DFT results

compound, symmetry, case, functional, net magnetization [μB/atom], experiment
HfMoTi₂O₈, Cmm2, -, MS2, 0.17, -
W2Rh3Co3, Amm2, "+3% uniaxial strain along [001], other dimensions held", DFT-PBEsol, 0.20, -
Ti₂Ta₂Co₅Ni, P4mm, -, DFT-PBEsol, 0.32, -
MnSn₂, I4/mcm, -, revPBE, 0.76, -
CoNiAl2, P2/m, -1.5% biaxial strain in the (010) plane, WC, 0.13, -
H₄MnO₂BrCl, Cm, -, LDA+U, 0.56, -
L10 FeNi, -, -, DFT (LDA), 1.57, "Fe0.5Ni0.5 (alloy, Fm-3m): saturation moment per atom 1.69 μB (experimental value quoted from Swartzendruber et al.)"
VRuO₄, Cmmm, at the lattice parameters of NbRuO₄, DFT-r2SCAN, 0.49, -
GdY4Zn5, P4/mmm, -, PBE+U, 0.00, -
HfWTi₂O₈, C222, -, TPSS, 0.14, -
Tl₂OsBr₆, Fm-3m, at the lattice parameters of K₂OsBr₆, DFT (LDA), 0.22, -
NaCrP₂S₇, C2, -, DFT-PBEsol, 0.27, -
Ba₂RuSnO₆, P4/mmm, -, DFT-PBE, 0.19, -
Mn₂PtNi₅, Cmmm, -, DFT-PBE, 1.15, -
Ta2FeB2, P4/mbm, -, DFT-PBE, 0.34, -
Mn2FeNi9, Cmmm, -, DFT (LDA), 1.11, -